- orthorhombic La3Zn2 (Immm): LDA density of states within about 0.2 eV of the Fermi energy 1.340 states/eV per atom
- Rb2Li2ZnCdSe4 (C222): GGA-PBEsol bulk modulus K 26 GPa
- β-tungsten monoboride (Cmcm): PET-OMat-S (machine-learned potential) atomic volume 10.5 Å³/atom; vs experiment: WB (I41/amd): volume = 10.27 Å³/atom (diffraction)
- rhombohedral Pb2Ge2S3Se (R-3m): GGA-PBEsol bulk modulus K 63 GPa
- tetragonal Mo3Si4 (I4/mmm): r²SCAN+rVV10+SOC atomic volume 13.6 Å³/atom
- trigonal ZrMo3Ga2C2 (P3m1): SevenNet-l3i5 (machine-learned potential) atomic volume 14.3 Å³/atom
- Nb4NiRu (P2/m): r²SCAN density of states within about 0.4 eV of the Fermi energy 1.025 states/eV per atom, highest Γ-point phonon frequency of the simulation cell 242.7 cm⁻¹
- hexagonal NbNiCuAl (P-6m2): SevenNet-l3i5 (machine-learned potential) (remark: without LO-TO splitting) top zone-centre optical mode 345 cm⁻¹
- triclinic RbScC2S4O2 (P-1): LDA (remark: doubtful: it includes the strain energy of another functional's geometry) excess enthalpy over a mechanical mixture of R-3 RbScC2O6 and R-3 RbScC2S6 9.725 meV atom⁻¹
- orthorhombic TiCo5 (Cmmm), same cell size and shape as TiIr5: PET-OMat-S (machine-learned potential) lowest zone-center optical phonon frequency (negative if imaginary) 58.23 cm⁻¹
- Hf2TiC2 (R-3m): HSE atomic volume 13.9 Å³/atom
- tetragonal YTiInAl (P4mm), same cell size and shape as YScInAl: PBEsol+DMFT largest persistent d-electron local moment in the paramagnet 0.738 Bohr magnetons, largest instantaneous d-electron local moment 1.787 Bohr magnetons, quasiparticle mass enhancement 1.614
- PdIn4Sb (C2/m): TM density of states within about 0.2 eV of the Fermi energy 0.430 states/eV per atom
- monoclinic diyttrium triselenide (P2_1/m): GGA-PBEsol (remark: doubtful) average electronic part of the relative permittivity 7.201, orientation-averaged phonon thermal conductivity at 300 K 2.772 W/m-K, Tr(κ_L)/3 at 300 K with zero isotopic mass variance 2.799 W/m-K, n_∞ (orientational average) 2.683
- monoclinic Na2Al2S3Te (C2): GGA-PBEsol static dielectric constant κ 8.4
- hexagonal Hf4AuN2S (P-6m2): r²SCAN ΔH_f -1.44 eV atom⁻¹